| Formula | Symmetry | System | Functional | Remark | Result | experiment |
|---|---|---|---|---|---|---|
| hawleyite (CdS) | - | at 4 GPa | DFT (PBE) | - | volume 24.5 Å³ per atom | CdS (F-43m) at ambient pressure: volume 24.81 Å³/atom (diffraction) |
| GaInN2 | R-3m | - | DFT (PBEsol) | without LO-TO splitting | highest zone-center phonon frequency 562 cm⁻¹ | - |